Task: estimate the GGA-PBEsol result for HfSb (P4/nmm).
Answer: formation energy from the elements -0.52 eV per atom

Q: What does rVV10 give for monoclinic C₂H₆Cl₂STe (P2₁)?
A: The computed E_g^dir is 2.051 eV.

Q: What does GGA-PBEsol give for orthorhombic Cs₄Mg₂SnSi (Amm2)?
A: The Voigt–Reuss–Hill shear modulus is 5.45 GPa, the E_VRH is 14.25 GPa, the Poisson's ratio (Voigt–Reuss–Hill average) is 0.307, the longitudinal wave velocity of the polycrystalline aggregate is 2.359 km/s and the S-wave velocity of the polycrystalline material is 1.245 km/s.

Q: What does Stillinger-Weber (force field) give for rhombohedral Cd₄HgSTe₄ (R3m)?
A: The lowest zone-centre optic mode frequency (negative when imaginary) is 28.99 1/cm.

Task: estimate the PET-OMat-S (machine-learned potential) result for trigonal In₂Al₄N₃Sb₃ (P3m1).
Answer: volume per atom 20.2 A^3/atom

Task: estimate the PET-OMAD-S (machine-learned potential) result for monoclinic Rh₂Pt₅ (C2/m) (remark: without LO-TO splitting).
Answer: ω_max(Γ) 203 1/cm

Q: What does HSE give for triclinic Y₃CuS₆ (P1̄)?
A: The computed VBM–CBM gap is 0.66 eV.

Task: estimate the r²SCAN result for tetragonal VFe (P4/mmm) (remark: doubtful).
Answer: computed VBM–CBM gap 0.00 eV

Task: estimate the GLLB-SC result for Mg2GeO4 (I4/mmm) (at 16 GPa).
Answer: effective mass of electrons 0.39 m_e

Task: estimate the r²SCAN result for tetragonal GeSiO₄ (P4̄2₁m) ((001) biaxial strain, ε = +0.8%).
Answer: hole effective mass (harmonic mean over directions) 1.315 m_e, strain energy 1.333 meV/atom and average in-plane stress (tensile positive) 3.621 GPa

Q: What does GGA-PBEsol give for orthorhombic LaFeO₃ (lanthanum iron oxide) (Imma) (remark: doubtful)?
A: The volume per atom is 11.2 A^3/atom.
As measured, LaFeO3 (Pnma) has a volume of 12.14 Å³/atom (275 K, diffraction).

Q: What does MACE-MPA-0 (machine-learned potential) give for cubic W₆PtAl (Pm3̄)?
A: The lowest zone-centre optic mode frequency (negative when imaginary) is 76.94 1/cm.